{"compound": "β-Si3N4", "system": "+3.6% biaxial strain in the (0001) plane, other dimensions held", "method": "DFT (PBEsol)", "static relative permittivity": 8.5, "expt.": "unstrained Si3N4 (β, P63/m): static permittivity = 7.9 (ceramic, 298 K)"}
{"compound": "trigonal InGaAlAs3", "space_group": "P3m1", "system": "on the lattice of InGaAlP3", "method": "DFT (PBEsol)", "remark": "doubtful", "static relative permittivity": 13.7}
{"compound": "Ga2CS", "space_group": "P3m1", "system": "on the lattice of Al2CS", "method": "DFT-LDA", "static relative permittivity": 12.3}
{"compound": "rhombohedral ordered Sc0.5In0.5N", "space_group": "R-3m", "system": "+3% uniaxial strain along [0001], other dimensions held", "method": "DFT (PBE)", "static relative permittivity": 62.5}
{"compound": "alpha-quartz SiO2", "space_group": "P3221", "system": "-2.4% biaxial strain in the (0001) plane", "method": "DFT (PBEsol)", "static relative permittivity": 4.8, "expt.": "unstrained SiO2 (quartz, P3121): static permittivity = 4.5 (approximate)"}
{"compound": "Cs2TiCl6", "space_group": "Fm-3m", "method": "DFT (PBE)", "static relative permittivity": 7.1}
{"compound": "Na2PtO2", "space_group": "Immm", "system": "+0.5% uniaxial strain along [001]", "method": "DFT (PBE)", "static relative permittivity": 9.4}
{"compound": "tetragonal Sr2GaTaO6", "space_group": "I4/m", "method": "DFT (PBEsol)", "static relative permittivity": 27.1, "expt.": "Sr(Ga0.5Ta0.5)O3 (alloy, cubic perovskite, Pm-3m): static permittivity = 27 (ceramic, at 1 MHz)"}
{"compound": "rock salt BaSe", "space_group": "Fm-3m", "method": "r2SCAN meta-GGA", "static relative permittivity": 12.3, "expt.": "static permittivity = 10.7"}
{"compound": "monoclinic Na4B2O5", "space_group": "C2/c", "method": "DFT (PBE)", "static relative permittivity": 7.1}
{"compound": "h-ScN", "method": "DFT (PBEsol)", "remark": "doubtful", "static relative permittivity": 32.0, "expt.": "ScN (Fm-3m): static permittivity = 29.5 (film, spectroscopic ellipsometry)"}
{"compound": "cubic BAs", "space_group": "F-43m", "method": "DFT (PBE)", "static relative permittivity": 10.0}